Computed values

Hf$_3$In$_5$ (No. 47) / SevenNet-l3i5 (machine-learned potential) / lowest optical phonon at the zone centre (negative if imaginary): 50.82 cm⁻¹
AlB$_5$N$_3$P$_3$ (No. 38) / r2SCAN+rVV10 (remark: doubtful) / density of states within about 0.4 eV of the Fermi level: 0.176 states/eV per atom
antiperovskite Ti$_3$InN, +1% equibiaxial strain in (001) / HSE06 hybrid DFT / theoretical band gap: 0.00 eV
Ti$_6$NbAl$_5$ (No. 65), +1.6% equibiaxial strain in (010) / DFT (PBEsol) / volume: 16.3 Å³ per atom
Pt$_2$CoNiAl$_6$ (No. 6), +1.5% equibiaxial strain in (001) / PET-OMat-S (machine-learned potential) / volume: 15.3 Å³ per atom
ilmenite-type NiTiO$_3$, 4 GPa / r2SCAN meta-GGA / hole mass (harmonic mean over directions): 1.550 m_e / largest spin moment on one atom: 1.635 μB; vs expt.: NiTiO3 (R-3) at ambient pressure: ordered moment = 2.25 μB (powder, for Ni, neutron diffraction)
Li4H16As3PC4O12 (P1) / DFT (PBEsol) / theoretical band gap: 4.76 eV
Rb$_2$AgRhF$_6$ (No. 225) / BLYP / theoretical smallest direct gap: 1.435 eV
La2AgAuIn4 (Amm2) / r2SCAN meta-GGA / density of states within about 0.2 eV of the Fermi level: 0.433 states/eV per atom
Pb$_2$Ge$_3$HgTe$_6$ (No. 12) / vdW-DF-cx (remark: doubtful: it includes the strain energy of another functional's geometry) / formation energy: -0.19 eV per atom
WHfS$_4$ (No. 35) / rev-vdW-DF2 / theoretical band gap: 0.00 eV
CaNi$_2$Pd$_2$In$_6$ (No. 38) / DFT (PBEsol) / formation energy: -0.36 eV per atom
Hf2ZrNbO8 (C2/m) / SevenNet-l3i5 (machine-learned potential) / shear modulus (Hill average): 75.09 GPa / Young's modulus (Hill average): 201.3 GPa / Poisson's ratio (Hill average): 0.340 / longitudinal speed of sound in a polycrystal: 6.543 km/s / transverse speed of sound in a polycrystal: 3.219 km/s / elastic Debye temperature: 460.3 K
CaAg$_2$SnS$_4$ (No. 121) / GW (G₀W₀@r2SCAN) / theoretical smallest direct gap: 2.199 eV
GaInN2 (P-3m1) / rev-vdW-DF2 / volume: 13.3 Å³ per atom
Ir$_3$Ni$_4$ (No. 12) / PET-OMat-S (machine-learned potential) / lowest optical phonon at the zone centre (negative if imaginary): 113.1 cm⁻¹